Ba3Al2Si2 (space group Immm) / PBEsol / volume per atom 30.2 Å³ per atom; vs experiment: volume = 29.86 Å³/atom (diffraction)
Cu6InAuS4 (space group R-3) / PBEsol / ρ_calc 7.066 g cm⁻³ / average nearest-neighbor distance ⟨dNN⟩ 2.410 Å / lattice constant a 5.713 Å / c 20.48 Å / ⟨dNN⟩ (Cu site, 8-fold coordination) 2.629 Å